First-principles data

## monoclinic HfO2 (P21/c, No. 14), W on the Hf site, 1 out of 8
HSE06@PBE results
computed widest gap near the Fermi level: 2.850 eV
computed gap between filled and empty levels: 2.379 eV
net spin moment of the cell: 2 μB
largest spin moment on one atom: 1.346 μB
measured: undoped HfO2 (monoclinic, P21/c): band gap = 5.7 eV

## rhombohedral PtTiGe (R3m, No. 160), neutral O in an interstitial position, biaxially strained by -0.5% in the (111) plane, cell of 24 atoms
DFT-HSE06 results
computed widest gap near the Fermi level: 1.288 eV
computed gap between filled and empty levels: 1.288 eV

## Ta3VO10 (Pm), N substituting for O (site 10 of 10), 5% N
DFT-PBEsol results
computed widest gap near the Fermi level: 0.586 eV
computed gap between filled and empty levels: 0.000 eV

## rhombohedral In2Sc2YN5 (R3m, No. 160)
optB88-vdW results
computed widest gap near the Fermi level: 0.777 eV
computed gap between filled and empty levels: 0.777 eV

## Mg3CdZn2O6 (P1), neutral O vacancy (site 1 of 6), 24-atom cell
HSE06@PBE results
computed widest gap near the Fermi level: 1.789 eV
computed gap between filled and empty levels: 1.789 eV

## tetragonal TaRb3O8 (I-42m, No. 121), F on the O site (site 1 of 2), 1 out of 16
HSE06@PBE results
computed widest gap near the Fermi level: 3.507 eV
computed gap between filled and empty levels: 1.925 eV
net spin moment of the cell: 1 μB
largest spin moment on one atom: 0.195 μB

## NaCl-type NaBr, neutral vacancy on the Br sublattice, 32-atom supercell
DFT (LDA) results
computed widest gap near the Fermi level: 3.412 eV
computed gap between filled and empty levels: 0.000 eV
measured: undoped NaBr (rock-salt, Fm-3m): band gap = 7.5 eV (approximate)

## monoclinic AlInY6N8 (C2/m, No. 12), C on the N site (site 3 of 4), 6.25% C-doped
HSE06@PBE results
remark: doubtful
computed widest gap near the Fermi level: 0.728 eV

## luzonite-type In3GaAs4 (P-43m)
HSE03 results
computed widest gap near the Fermi level: 0.672 eV
computed gap between filled and empty levels: 0.672 eV
measured: In3GaAs4 (alloy, F-43m): band gap = 0.57 eV (13 K, photoluminescence)

## cubic perovskite CsCdF3 (Pm-3m), O substituting for F, 8.33% O
HSEsol results
remark: doubtful
computed widest gap near the Fermi level: 2.324 eV

## MgZnO2 (P3m1)
DFT-HSE06 results
computed widest gap near the Fermi level: 3.236 eV
computed gap between filled and empty levels: 3.236 eV
measured: Mg0.5Zn0.5O (alloy): band gap = 4.5 eV (film)

## fluorite CaF2, neutral O in an interstitial position, 48-atom supercell
DFT-PBEsol results
computed widest gap near the Fermi level: 4.928 eV
computed gap between filled and empty levels: 0.819 eV
measured: undoped CaF2 (Fm-3m): band gap = 12.5 eV

## InBr (Cmcm)
HSE06@PBE results
computed widest gap near the Fermi level: 1.479 eV
computed gap between filled and empty levels: 1.479 eV
measured: band gap = 2.13 eV (an indirect exciton gap, at 2 K, by wavelength-modulated absorption, on a single crystal)

## monoclinic Al3AsSb2 (Cm, No. 8), neutral antisite As on the Sb sublattice, 30-atom supercell
PBE0 results
computed widest gap near the Fermi level: 2.532 eV
computed gap between filled and empty levels: 2.532 eV

## orthorhombic CuK2As (Cmcm, No. 63), neutral antisite As on the Cu sublattice, 32-atom supercell
PBE+D3(BJ) results
computed widest gap near the Fermi level: 0.510 eV
computed gap between filled and empty levels: 0.510 eV

## Ga4PAs2Sb (Pmm2)
HSE06@PBE results
computed widest gap near the Fermi level: 1.001 eV
computed gap between filled and empty levels: 1.001 eV

## Ga3AsN2 (Cmc21)
HSE06@PBE results
computed widest gap near the Fermi level: 2.287 eV
computed gap between filled and empty levels: 2.287 eV

## trigonal WMoSe3Te (P3m1, No. 156), Bi on the Se site (site 4 of 6), 1 out of 18
PBE+D3(BJ) results
computed widest gap near the Fermi level: 0.320 eV
computed gap between filled and empty levels: 0.000 eV

## monoclinic ordered CdSe0.625Te0.375 (Cm, No. 8), neutral vacancy on the Se sublattice (site 3 of 5), 32-atom supercell
DFT-HSE06 results
computed widest gap near the Fermi level: 1.279 eV
computed gap between filled and empty levels: 1.279 eV

## Ga3AlO6 (Cm)
SCAN results
computed widest gap near the Fermi level: 2.971 eV
computed gap between filled and empty levels: 2.971 eV
measured: Al0.5Ga1.5O3 (alloy, monoclinic beta, C2/m): band gap = 5.15 eV (film, XPS energy loss onset)

## rhombohedral AlInO3 (R32, No. 155), N on the O site (4-fold site), 16.7% N-doped
HSE06@PBE results
remark: doubtful
computed widest gap near the Fermi level: 1.680 eV

## tetragonal ZrHfSi2O8 (I-4m2, No. 119)
DFT-HSE06 results
computed widest gap near the Fermi level: 6.655 eV
computed gap between filled and empty levels: 6.655 eV

## In2AlP3 (P3m1)
HSE06@PBE results
computed widest gap near the Fermi level: 1.949 eV
computed gap between filled and empty levels: 1.949 eV

## WMoSe4 (P-6m2), neutral Se-on-W antisite, 24-atom cell
DFT-HSE06 results
computed widest gap near the Fermi level: 0.411 eV
computed gap between filled and empty levels: 0.000 eV
measured: Mo0.5W0.5Se2 (monolayer, P63/mmc): optical gap = 1.57 eV (monolayer, 300 K, photoluminescence)

## rhombohedral ordered PbS0.5Se0.5 (R-3m, No. 166)
HSE06@PBE results
computed widest gap near the Fermi level: 0.777 eV
computed gap between filled and empty levels: 0.777 eV
measured: PbS0.5Se0.5 (alloy, Fm-3m): band gap = 0.33 eV (300 K)

## MgCd2Zn2S5 (R3m)
DFT-PBE results
computed widest gap near the Fermi level: 1.518 eV
computed gap between filled and empty levels: 1.518 eV

## monoclinic Ga3P2As (Cm, No. 8), neutral Li in an interstitial position, 36-atom supercell
r2SCAN+D3(BJ)-ATM results
computed widest gap near the Fermi level: 1.711 eV
computed gap between filled and empty levels: 0.000 eV

## monoclinic SnGe2Si3N8 (C2/m, No. 12)
DFT-r2SCAN results
computed widest gap near the Fermi level: 1.788 eV
computed gap between filled and empty levels: 1.788 eV

## Cd5HgS3Te3 (Pm), neutral Cd vacancy (site 2 of 5), 24-atom cell
HSE06@PBE results
computed widest gap near the Fermi level: 0.940 eV
computed gap between filled and empty levels: 0.940 eV

## tetragonal Li2KPS4 (I-42m, No. 121), neutral antisite S on the P sublattice, 32-atom supercell
DFT-PBE results
computed widest gap near the Fermi level: 0.951 eV
computed gap between filled and empty levels: 0.000 eV

## cubic ordered Al0.75Ga0.25N (Pm-3m, No. 221)
DFT (LDA) results
computed widest gap near the Fermi level: 1.658 eV
computed gap between filled and empty levels: 1.658 eV
measured: Al0.75Ga0.25N (alloy, wurtzite, P63mc): band gap = 5.25 eV (film, 300 K, deep-UV photoluminescence)

## orthorhombic Cd2MgTe3 (Imm2, No. 44), Zn on the Mg site, 1 out of 5
PBE0@PBE results
computed widest gap near the Fermi level: 2.735 eV
computed gap between filled and empty levels: 2.735 eV